Computed values

BaSrH$_{2}$Br$_{4}$ (space group #6) by DFT-r2SCAN => conduction-band effective mass 0.72 m_e
CaNiSi3 (space group I4mm), neutral Ca vacancy, 25-atom cell, from the pure elements by PET-OMat-S (machine-learned potential) => formation energy E$_{f}$ 2.78 eV
Sc2Ag2CrW3O16 (space group P-4m2) by DFT-HSE06 => formation energy from the elements -2.03 eV atom⁻¹
Y$_{4}$HfN$_{5}$ (space group #87), $\mathrm{S_{N}}$ defect (next to 2 Hf and 4 Y), 1-in-15 replacement by DFT-HSE06 => near-Fermi-level density of states (DOS, window half-width ≈ 0.4 eV) 0.145 states/eV per atom
Bi$_{2}$In$_{2}$Te$_{3}$S$_{3}$ (space group #6) by rVV10 => formation energy from the elements -0.36 eV atom⁻¹
KMnTe$_{2}$ (space group #119), (1 0 0) facet, film thickness 8.5 Å by DFT-HSE06 => calculated E$_{g}$ 0.00 eV
hexagonal beta-CuCNS, $\mathrm{Sn_{S}}$ defect, 1-in-8 replacement by DFT-HSE06 (remark: doubtful) => calculated maximum bandgap in the neighbourhood of the Fermi energy 1.006 eV, cell spin magnetic moment 0.500 Bohr magnetons, maximum local spin moment 0.152 Bohr magnetons [experiment: undoped CuCNS (P63mc): band gap = 3.6 eV]
Y2PdCuAl4 (space group Amm2), (010) surface, 8.5 Å film by DFT-HSE06 (remark: doubtful: it includes the strain energy of another functional's geometry) => E$_{surf}$ 1.57 J/m2
Fe$_{3}$PtNi$_{2}$ (space group #123) by DFT-PBEsol => formation energy from the elements -0.06 eV atom⁻¹
AgAl$_{3}$AsPTe$_{2}$ (space group #24) by DFT (LDA) (remark: doubtful: it includes the strain energy of another functional's geometry) => formation energy from the elements -0.36 eV atom⁻¹
inverse Heusler Fe$_{2}$CoSi (space group #216) by DFT-PBEsol => length of lattice vector a 5.532 angstrom, density ρ 7.795 g/cm^3, average nearest-neighbor distance 2.396 angstrom, average distance from Si to its 8 nearest neighbors 2.396 angstrom [experiment: a = 5.64 Å (polycrystal, 295 K, powder X-ray diffraction)]
InAl$_{3}$P$_{3}$Sb (space group #160) by DFT-r2SCAN => length of lattice vector a 4.067 angstrom, unit cell dimension c 40.01 angstrom
InBiTe$_{2}$ (space group #166), (11$\bar{2}$0) facet, film thickness 9.0 Å by LDA (VWN) (remark: doubtful: it includes the strain energy of another functional's geometry) => E$_{surf}$ 0.41 J/m2
Ti$_{2}$TaSiGe$_{5}$ (space group #5) by WC (remark: doubtful: it includes the strain energy of another functional's geometry) => mixing enthalpy with respect to C222 Ti$_{2}$TaGe$_{6}$ and C222 Ti$_{2}$TaSi$_{6}$ 7.051 meV atom⁻¹
NbW$_{3}$Se$_{7}$Te (space group #156), neutral $\mathrm{V_{W}}$ defect (site 2 of 3), 48 atoms/cell by r2SCAN+rVV10 => avg. 1NN radial relaxation around the defect (+ outward, − inward) 0.011 angstrom, largest host-atom relaxation distance 0.324 angstrom
TlInF$_{3}$ (space group #139), (1 0 0) facet, film thickness 8.6 Å by HSEsol => ionisation energy 6.17 eV